Simulation summary

HSE06+D3 gives Bi2Cl2STe (space group P3m1, #156) a lattice constant a of 4.135 Å, a lattice constant c of 12.62 Å, a density of 5.761 g/cm³ and a mean distance to the nearest neighbour of 2.871 Å.
r2SCAN gives CaMnSn (space group P4/nmm, #129) a lattice constant a of 4.507 Å, a lattice constant c of 7.425 Å, a density of 4.706 g/cm³ and a mean distance to the nearest neighbour of 2.965 Å. Measurements on it find a = 4.484, c = 7.499 Å (diffraction).
r2SCAN gives CuBS2 (space group I-42d) a lattice constant a of 4.987 Å, a lattice constant c of 9.043 Å, a density of 4.089 g/cm³, a mean distance to the nearest neighbour of 2.027 Å, a shortest distance from S to its first shell of neighbours of 1.949 Å and a longest distance from S to its first shell of neighbours of 1.949 Å. As measured, it has a = 5.044, c = 8.947 Å (powder X-ray diffraction).
r2SCAN gives CdBeSSe (space group Pmn21) a lattice constant a of 3.852 Å, a lattice constant b of 6.859 Å, a lattice constant c of 6.320 Å, a density of 4.623 g/cm³, a mean distance to the nearest neighbour of 2.239 Å and a shortest distance from Be to its first shell of neighbours of 2.071 Å.
PBEsol gives AuCaO2 (space group C2/m, #12) a lattice constant a of 6.804 Å, a lattice constant b of 9.489 Å, a lattice constant c of 3.421 Å, a density of 8.090 g/cm³, a mean distance to the nearest neighbour of 2.124 Å and a β of the conventional cell of 90.15 °.
r2SCAN gives CsF6HgY (space group P312, #149) (uniaxial [0001] strain of +1%) a lattice constant a of 6.130 Å, a lattice constant c of 6.242 Å, a density of 4.384 g/cm³, a mean distance to the nearest neighbour of 2.294 Å, a shortest distance from Hg to its first shell of neighbours of 2.316 Å and a longest distance from Hg to its first shell of neighbours of 2.316 Å.
r2SCAN+D3(BJ) predicts that trigonal Se ((0001)-plane biaxial strain: -3%) has a lattice constant a of 4.187 Å, a density of 5.086 g/cm³ and a strain normal to the (0001) plane of 1.465 %. Experimentally, unstrained Se (hexagonal-rhombohedral (grey, metallic), P3121) has a density of 4.82 g/cm³. Experimentally, unstrained Se (γ, P3121) has a = 4.36, c = 4.96 Å.
r2SCAN predicts that ordered Ga0.4Al0.6P0.6As0.4 (space group R3m, #160) ((0001)-plane biaxial strain: +0.5%) has a lattice constant a of 3.945 Å, a lattice constant c of 47.95 Å, a density of 3.570 g/cm³, a mean distance to the nearest neighbour of 2.392 Å, a shortest distance from P to its first shell of neighbours of 2.367 Å and a longest distance from P to its first shell of neighbours of 2.400 Å.